{"compound": "skutterudite LaRu4Sb12", "method": "rev-vdW-DF2", "isotropic shear modulus [GPa]": 50.6, "orientation-averaged Young's modulus [GPa]": 130, "ν_iso": 0.279, "C11 [GPa]": 196, "C12 [GPa]": 48.9, "C13 [GPa]": 48.9, "lab value": "C11 = 167.6 GPa (single crystal, 77 K, ultrasound)"}
{"compound": "geikielite (MgTiO3)", "space_group": "No. 148", "method": "RPBE", "volume per atom [A^3/atom]": 10.8, "lab value": "volume = 10.25 Å³/atom (diffraction)"}
{"compound": "orthorhombic CaSnO3", "space_group": "No. 62", "method": "r2SCAN+rVV10", "isotropic shear modulus [GPa]": 89.9, "orientation-averaged Young's modulus [GPa]": 229, "ν_iso": 0.275, "C11 [GPa]": 309, "C12 [GPa]": 105, "C13 [GPa]": 126, "lab value": "shear modulus = 89.3 GPa (powder, ultrasonic interferometry)"}
{"compound": "antifluorite Mg2Ge", "space_group": "No. 225", "method": "vdW-DF-cx", "C33 [GPa]": 112, "C44 [GPa]": 43.7, "C66 [GPa]": 43.7, "lab value": "C44 = 46.5 GPa"}
{"compound": "orthorhombic BaZnF4", "space_group": "No. 36", "method": "BLYP", "lattice constant a [Å]": 4.256, "cell length b [Å]": 15.124, "unit-cell parameter c [Å]": 6.041, "lab value": "a = 4.197, b = 14.551, c = 5.842 Å (200 K, diffraction, on the paper's own axes)"}
{"compound": "rutile-type MgH2", "method": "LAK", "formation energy per atom [eV atom⁻¹]": -0.28, "lab value": "formation enthalpy = -74.5 kJ/mol (rutile type, 298 K)"}
{"compound": "perovskite RbMnF3", "method": "r2SCAN+D3, with HSE06's ε∞", "low-frequency dielectric constant": 7.8, "lab value": "static permittivity = 7.1 (single crystal, infrared reflectivity at room temperature)"}
{"compound": "rhombohedral LuFe2O4", "space_group": "No. 166", "method": "B3LYP", "formation energy per atom [eV atom⁻¹]": -2.48}
{"compound": "GdPt", "space_group": "Pnma", "method": "DFT (PBEsol)", "formation energy per atom [eV atom⁻¹]": -1.18, "lab value": "formation enthalpy = -218.6 kJ/mol, or -1.133 eV/atom (powder, direct synthesis calorimetry)"}
{"compound": "monoclinic Pb4(BO3)2(SO4)", "space_group": "No. 14", "method": "r2SCAN+D3", "calculated lowest direct bandgap [eV]": 3.65, "lab value": "band gap = 4.03 eV (monoclinic)"}
{"compound": "spinel FeCr2S4", "space_group": "No. 227", "method": "PBE+D3", "remark": "D3 may have made this false", "lattice constant a [Å]": 9.899, "lab value": "a = 9.966 Å (daubreeite, spinel type, 298 K, X-ray diffraction)"}
{"compound": "Ag2CrO4", "space_group": "Pnma", "method": "rVV10", "lattice constant a [Å]": 10.085, "cell length b [Å]": 6.988, "unit-cell parameter c [Å]": 5.603, "lab value": "a = 10.063, b = 7.029, c = 5.54 Å (diffraction, on the paper's own axes)"}